Computed values

Compound & Space group & Case & Method & Result & measured \\
\hline
GaAl3As4 & Amm2 & Si substituting for Ga, 1 in 8 & r2SCAN & unit-cell edge length a 4.011 angstrom; cell parameter along the b axis 8.021 angstrom; length of lattice vector c 11.35 angstrom; avg. dopant–NN distance (4 neighbors) 2.400 angstrom; per-atom volume change ΔV/V_0 -0.137 % & - \\
MgZnO2 & P3m1, no. 156 & - & PBEsol & unit-cell edge length a 3.265 angstrom; length of lattice vector c 5.124 angstrom & - \\
scheelite ZrGeO4 & - & substitutional titanium on the germanium site (Ti_Ge), sublattice concentration 1/4 & PBEsol & unit-cell edge length a 4.891 angstrom; length of lattice vector c 10.50 angstrom; avg. dopant–NN distance (4 neighbors) 1.844 angstrom; per-atom volume change ΔV/V_0 0.608 % & - \\
Cu2Bi2Al2S3Cl8 & P6_3/m, no. 176 & - & PBE+D3(BJ) & unit-cell edge length a 6.545 angstrom; length of lattice vector c 22.95 angstrom & a = 6.587, c = 22.655 Å (single crystal, single-crystal X-ray diffraction) \\
GaAl5As6 & P3m1, no. 156 & - & PBE & unit-cell edge length a 4.060 angstrom; length of lattice vector c 19.88 angstrom & - \\
AlGaZnO4 & R3m, no. 160 & substitutional nitrogen on the oxygen site (N_O) (next to 3 Ga), x_N = 6.25% & PBE & unit-cell edge length a 3.158 angstrom; length of lattice vector c 26.19 angstrom; avg. dopant–NN distance (3 neighbors) 1.827 angstrom; per-atom volume change ΔV/V_0 0.697 % & - \\
IrCu5Al6 & Pmmm, no. 47 & substitutional lithium on the copper site (Li_Cu) (next to 8 Al, 5 Cu and 1 Ir), sublattice concentration 1/10 & PBEsol & unit-cell edge length a 2.967 angstrom; cell parameter along the b axis 6.052 angstrom; length of lattice vector c 8.703 angstrom; avg. dopant–NN distance (14 neighbors) 2.743 angstrom; per-atom volume change ΔV/V_0 0.454 % & - \\
NbMoCN & P3m1, no. 156 & substitutional boron on the carbon site (B_C), sublattice concentration 1/9 & PBEsol & unit-cell edge length a 2.910 angstrom; length of lattice vector c 5.752 angstrom; avg. dopant–NN distance (6 neighbors) 2.241 angstrom; per-atom volume change ΔV/V_0 0.602 % & - \\
Pt2GeSi & Pmma, no. 51 & - & PBE & unit-cell edge length a 4.972 angstrom; cell parameter along the b axis 4.978 angstrom; length of lattice vector c 5.051 angstrom; crystal density 13.04 g cm⁻³; mean NN distance 2.503 angstrom; minimum distance between any two atoms 2.498 angstrom & - \\
BiSb3Te6 & Pm & - & PBE+D3(BJ) & unit-cell edge length a 7.456 angstrom; cell parameter along the b axis 4.299 angstrom; length of lattice vector c 10.31 angstrom; crystal density 6.932 g cm⁻³; mean NN distance 3.030 angstrom; ∠(a, c) of the conventional cell 103.9 deg & - \\
BaCd & Pm-3m, no. 221 & - & PBE & unit-cell edge length a 4.260 angstrom; crystal density 5.365 g cm⁻³; mean NN distance 3.689 angstrom; mean interatomic distance between barium and its 8 nearest neighbouring atoms 3.689 angstrom & a = 4.215 Å (bcc) \\
Fe4SnSi3 & R3, no. 146 & - & PBE & unit-cell edge length a 6.493 angstrom; length of lattice vector c 8.273 angstrom; crystal density 7.032 g cm⁻³; mean NN distance 2.352 angstrom; mean interatomic distance between tin and its 13 nearest neighbouring atoms 2.719 angstrom & - \\